Compound	Symmetry	expt.	Method	Volume [Å³/atom]
ordered MgS0.75Te0.25	Amm2, #38	-	LDA	24.8
Ba2ZrTiO6	Fm-3m, #225	-	PBE	14.2
ZrNbN2	P-6m2	-	PBE	11.4
PbGe	F-43m, #216	-	AM05	32.5
PtSeTe	P3m1, #156	-	PET-OMat-S (machine-learned potential)	23.6
ordered Al0.5In0.5N	P4/mmm, #123	-	PBEsol	10.7
ZnCd3Te4	P-43m	-	Stillinger-Weber (force field)	32.5
PbO-type FeTe	-	FeTe (P63/mmc): volume = 17.67 Å³/atom (diffraction)	rev-vdW-DF2	21.2